Calculated properties

Q: What does DFT (PBEsol) give for orthorhombic-I hafnia (Pbca)?
A: The a-axis lattice constant is 5.135 Å, the unit-cell parameter b is 5.249 Å, the length of lattice vector c is 10.07 Å, the mass per unit volume is 10.30 g/cm3, the mean nearest-neighbour distance is 2.082 Å and the minimum nearest-neighbour distance for Hf is 2.041 Å.
As measured, it has a = 5.06, b = 10.017, c = 5.228 Å (diffraction, on the paper's own axes). As measured, HfO2 (phase not stated) has a density of 10.108 g/cm³ (X-ray diffraction).

Q: What does DFT (PBE) give for K6ZnTe4 (P63mc) (in the unit cell of K6CdTe4)?
A: The mean nearest-neighbour distance is 3.207 Å and the average of the 4 shortest interatomic distances from the Zn site is 2.775 Å.

Task: estimate the r2SCAN+rVV10 result for Cd2SO (P4/mmm).
Answer: mean atomic volume 16.7 Å3/atom

Q: What does DFT (PBE) give for LaS (Fm-3m) (on the lattice of LaSe)?
A: The average DOS within approximately ±0.2 eV of the Fermi level is 0.565 states/eV per atom, the average v_F is 7.452 10⁵ m/s, the Voigt–Reuss–Hill shear modulus is 27.50 GPa, the Hill Young's modulus E_H is 69.09 GPa, the elastic stiffness c11 is 108.5 GPa and the elastic stiffness c12 is 16.57 GPa.

Q: What does DFT (PBEsol) give for Ta4CN (P31m)?
A: The a-axis lattice constant is 5.313 Å, the length of lattice vector c is 9.801 Å, the mass per unit volume is 15.59 g/cm3 and the mean nearest-neighbour distance is 2.151 Å.

Task: estimate the PET-OMat-S (machine-learned potential) result for CeNiSn (P63/mmc) (at 1.5 GPa).
Answer: mean atomic volume 21.6 Å3/atom
Measurements on CeNiSn (Pnma) at ambient pressure find a volume of 21.77 Å³/atom (diffraction).

Q: What does GW (G0W0 from PBE) give for wurtzite cadmium telluride?
A: The theoretical band-gap energy is 1.26 eV.
Measurements on CdTe (P63mc) find a band gap of 1.47 eV (film, UV-Vis absorption).

Task: estimate the PET-MAD-S 1.6 (machine-learned potential) result for zincblende indium(III) phosphide (F-43m).
Answer: mean atomic volume 25.7 Å3/atom
As measured, it has a volume of 25.03 Å³/atom (diffraction).

Task: estimate the PET-MAD-S 1.6 (machine-learned potential) result for MgHgCu (Imma).
Answer: formation energy per atom -0.04 eV atom⁻¹

Q: What does PBE+D3(BJ) give for alpha-stannous oxide (+1.5% biaxial strain in (001), no Poisson relaxation) (remark: without LO-TO splitting)?
A: The top zone-centre optical mode is 423 cm⁻¹.

Task: estimate the DFT-LDA result for Hg3SSeTe (Imm2).
Answer: formation energy per atom -0.22 eV atom⁻¹

Q: What does PET-OMat-S (machine-learned potential) give for Mn2SSe (C2/m)?
A: The formation energy per atom is -0.43 eV atom⁻¹.

Q: What does DFT (PBEsol) give for Fe2Pt3Ni3 (Pmm2) (+2.4% biaxial strain in the (001) plane)?
A: The mean atomic volume is 13.0 Å3/atom.

Task: estimate the HSE06 hybrid DFT result for luzonite-type InGa3As4 (in the unit cell of Al3InAs4).
Answer: theoretical lowest direct bandgap 0.761 eV
Experimentally, In0.25Ga0.75As (alloy, F-43m) has a band gap of 1.18 eV (film, strained on GaAs, optical measurement).

Q: What does DFT (PBE) give for W2MoN3 (Amm2) (+3% biaxial strain in (010), no Poisson relaxation) (remark: doubtful)?
A: The total energy per atom referenced to zero strain is 47.18 meV/atom.

Q: What does SevenNet-l3i5 (machine-learned potential) give for Zr3Mo3C4Si2 (P-3m1)?
A: The bulk modulus K is 199 GPa.

Task: estimate the r2SCAN meta-GGA result for YIr5 (P6/mmm).
Answer: average DOS within approximately ±0.2 eV of the Fermi level 1.184 states/eV per atom

Q: What does LAK give for KYS2 (R-3m) (uniaxial strain ∥ [11-20]: +0.5%) (remark: doubtful)?
A: The CBM effective mass is 0.59 m₀.

Task: estimate the PBE+D3(BJ) result for Zn2SSe (P63mc).
Answer: formation energy per atom -0.76 eV atom⁻¹

Q: What does DFT (PBEsol) give for ilmenite sodium bismuthate(V) (+1.8% shear, axes [11-20] and [1-100]) (remark: doubtful)?
A: The harmonic mean of the directional hole effective masses is 4.344 m₀.

Q: What does DFT (PBEsol) give for WTeReS9 (P3m1)?
A: The mass per unit volume is 3.798 g/cm3, the mean nearest-neighbour distance is 2.259 Å, the a-axis lattice constant is 6.735 Å, the length of lattice vector c is 8.749 Å and the average of the 2 shortest interatomic distances from the S site is 2.542 Å.

Task: estimate the PET-OMAD-S (machine-learned potential) result for ScGaN2 (P4/mmm) ((100)-plane biaxial strain: +0.5%).
Answer: total energy per atom referenced to zero strain 0.795 meV/atom and mean in-plane normal stress in the tension-positive convention 2.498 GPa

Task: estimate the HSE06 hybrid DFT result for GaP (gallium(III) phosphide) (F-43m) (in the unit cell of InP).
Answer: theoretical lowest direct bandgap 0.547 eV
Measurements on unstrained GaP (zincblende, F-43m) find a smallest direct gap of 2.8 eV (0 K).

Task: estimate the DFT (PBE) result for LiBiGe2P4 (I-4).
Answer: mean atomic volume 23.6 Å3/atom

Q: What does PBE0@PBE give for LiAgCl2 (R-3m) (uniaxial strain ∥ [0001]: -2%)?
A: The theoretical band-gap energy is 4.86 eV.

Q: What does MACE-MPA-0 (machine-learned potential) give for ScPb2BiO6 (Amm2)?
A: The mean atomic volume is 15.4 Å3/atom.

Q: What does revPBE give for SnGa (Aem2)?
A: The average DOS within approximately ±0.2 eV of the Fermi level is 0.425 states/eV per atom.

Task: estimate the rev-vdW-DF2 result for PbHgSSe (R3m) (at 1 GPa).
Answer: a-axis lattice constant 4.227 Å, length of lattice vector c 24.30 Å, mass per unit volume 6.872 g/cm3, mean nearest-neighbour distance 2.682 Å, shortest Hg nearest-neighbour distance 2.541 Å and maximum distance from Hg to its first-shell neighbors 2.782 Å

Q: What does rev-vdW-DF2 give for Ba2InNbO6 (Fm-3m)?
A: The theoretical band-gap energy is 3.50 eV.

Task: estimate the DFT (PBE) result for TiFeCoPt (P4mm).
Answer: net magnetic moment μ 0.84 Bohr magnetons per atom

Task: estimate the PBE+D3(BJ) result for a two-dimensional (2D) nanosheet of MgI2 (magnesium iodide) (uniaxial strain of +1.6% in the sheet plane, transverse to the shortest primitive vector).
Answer: E_vac − E_VBM 6.35 eV

Task: estimate the MACE-MPA-0+D3(BJ) (machine-learned potential) result for Ga2Al3P2As3 (R3m) (uniaxial strain ∥ [1-100]: +3%).
Answer: total energy per atom referenced to zero strain 6.300 meV/atom and uniaxial stress σ (positive in tension) 3.128 GPa